CoNiGeSi (P2_1, No. 4), uniaxially strained by +1% along [010] by PET-MAD-S 1.6 (machine-learned potential) → volume 12 Å³/atom
Co5Pd3 (C2/m, No. 12), uniaxially strained by -3% along [010] by PBEsol → electronic DOS in a window of about ±0.2 eV centered on the Fermi energy 1.027 states/eV per atom, spin polarization near the Fermi level -73.03 %, largest single-site spin moment (m_max) 1.846 Bohr magnetons, strain energy 11.02 meV/atom, applied uniaxial stress (σ > 0 for tension) -10.02 GPa
AlWCN (P3m1, No. 156) by PET-OMAD-S (machine-learned potential) → elastic stiffness coefficient c44 25.00 GPa, Poisson's ratio (Voigt–Reuss–Hill average) 0.390, longitudinal wave speed c_L in a polycrystal 5.835 km/s, polycrystalline shear wave velocity 2.477 km/s, Θ_D (elastic) 367.0 K
AgCu3Ni2Sn2 (Pmm2, No. 25) by PET-OMat-S (machine-learned potential) → lowest zone-center optical phonon frequency (negative if imaginary) 78.37 1/cm
LiYTa (P6_3/mmc, No. 194) by PET-OMat-S (machine-learned potential) (remark: without LO-TO splitting) → top zone-centre optical mode 395 1/cm
Pb3Au2O5F2 (I4/mmm) by r²SCAN (remark: doubtful: it includes the strain energy of another functional's geometry) → E_f -0.9 eV per atom
Ba2CeMoSe6 (P4/mmm, No. 123) by PBEsol (remark: doubtful) → spin polarization near the Fermi level 50.92 %, largest single-site spin moment (m_max) 1.095 Bohr magnetons
W2Mo2STe7 (Pm), -1% uniaxial strain along [100] by LDA → hole conductivity effective mass (directional harmonic mean) 2.768 m_e
ordered Na0.5Li0.5TaO3 (Fm-3m, No. 225), P = 2.5 GPa by PBEsol → Poisson's ratio (Voigt–Reuss–Hill average) 0.278, longitudinal wave speed c_L in a polycrystal 7.459 km/s, polycrystalline shear wave velocity 4.139 km/s, Θ_D (elastic) 598.0 K
Fe4Co3 (R3, No. 146) by PBE → volume 11 Å³/atom
ordered Ge0.75Si0.25O2 (R-3, No. 148), (0001) plane strained biaxially by +2.4% by r²SCAN+D3(BJ) → conduction-band effective mass 0.21 m_e
Cu2InGaO4 (P-6m2), +0.75% uniaxial strain along [0001] by PBE → strain energy 0.640 meV/atom, applied uniaxial stress (σ > 0 for tension) 2.213 GPa
CoNiAl2 (P4/mmm), at 6 GPa by PBEsol → electronic DOS in a window of about ±0.2 eV centered on the Fermi energy 0.532 states/eV per atom, mean carrier speed at the Fermi energy 3.942 10⁵ m/s
rhombohedral molybdenum(IV) sulfide by LDA → volume 17 Å³/atom; vs experiment: volume = 17.73 Å³/atom (diffraction)
SnNiPF (P4/mmm, No. 123) by LDA → volume 16 Å³/atom
ordered CuIn0.5Al0.5O2 (P-3m1, No. 164), (0001) plane strained biaxially by -1.6% by PBE → conduction-band effective mass 0.53 m_e
ordered KTa0.5Nb0.5O3 (R3m, No. 160) by TPSS → theoretical band gap 2.1 eV; vs experiment: KTa0.5Nb0.5O3 (alloy): band gap = 3.6 eV
Al2PAs (P3m1) by PBEsol → volume 22 Å³/atom
cobalt monosilicide (Pmmn, No. 59) by PBE → lowest zone-center optical phonon frequency (negative if imaginary) 173.1 1/cm
LaYTa2O8 (C2, No. 5) by r²SCAN → lowest zone-center optical phonon frequency (negative if imaginary) 107.9 1/cm
ordered LiIn0.5Ga0.5O2 (C2/m, No. 12) by MACE-MPA-0 (machine-learned potential) → VRH shear modulus G 55.37 GPa, E_Hill 139.6 GPa, Poisson's ratio (Voigt–Reuss–Hill average) 0.261, longitudinal wave speed c_L in a polycrystal 5.693 km/s, polycrystalline shear wave velocity 3.238 km/s, Θ_D (elastic) 492.3 K
Ni4S5F3 (Imm2, No. 44) by PBE → electronic DOS in a window of about ±0.4 eV centered on the Fermi energy 0.431 states/eV per atom, spin polarization near the Fermi level -44.60 %, largest single-site spin moment (m_max) 1.194 Bohr magnetons
MgCdZn3O5 (R3m), +1.5% biaxial strain in the (10-10) plane by LDA → theoretical band gap 0.3 eV
VSeTe, atomically thin sheet by HSE03 → largest single-site spin moment (m_max) 1.278 Bohr magnetons
aluminium tantalate (P-4m2, No. 115), P = 4 GPa by PBE → theoretical band gap 3.0 eV
silver aluminum disulfide (P3m1, No. 156), uniaxially strained by +2% along [1-100] by PBEsol → ε(0) 20
SrZrO3 (Pnma), -1% uniaxial strain along [010] by PBE0@PBE → theoretical band gap 6.4 eV
FeCo2Mn (Pmmm) by PBE → net spin moment 0.7 Bohr magnetons per atom
Co3Pd (Pmm2, No. 25) by WC → net spin moment 1.3 Bohr magnetons per atom
HfVZr2S8 (C2/m) by revPBE → electronic DOS in a window of about ±0.4 eV centered on the Fermi energy 0.309 states/eV per atom, spin polarization near the Fermi level 77.95 %, largest single-site spin moment (m_max) 1.013 Bohr magnetons
MgPtTiO4 (Imma, No. 74), under uniaxial strain of +2% in the [001] direction, other dimensions fixed by PBEsol → theoretical band gap 0.0 eV
GaAl2B2As5 (Imm2, No. 44), uniaxially strained by -3% along [100] by r²SCAN → hole conductivity effective mass (directional harmonic mean) 0.251 m_e, strain energy 9.123 meV/atom, applied uniaxial stress (σ > 0 for tension) -5.285 GPa